DFT results

Task: estimate the SevenNet-0 (machine-learned potential) result for L21 AlFe2V (remark: without LO-TO splitting).
Answer: highest optical phonon frequency at Γ 296 cm^-1

Q: What does DFT (PBE) give for anatase TiO2 (space group I41/amd) (at 4.5 GPa) (remark: without LO-TO splitting)?
A: The highest optical phonon frequency at Γ is 620 cm^-1.
As measured, TiO2 (anatase, I41/amd) at ambient pressure has a highest zone-centre phonon of 639 cm⁻¹ (powder, Raman).

Task: estimate the DFT (PBE) result for trigonal CaGe2 (calcium digermanide) (space group P-3m1, No. 164) (remark: without LO-TO splitting).
Answer: highest optical phonon frequency at Γ 222 cm^-1

Task: estimate the MACE-MPA-0 (machine-learned potential) result for ScSn3Ge4 (space group Pm-3m) (remark: without LO-TO splitting).
Answer: highest optical phonon frequency at Γ 175 cm^-1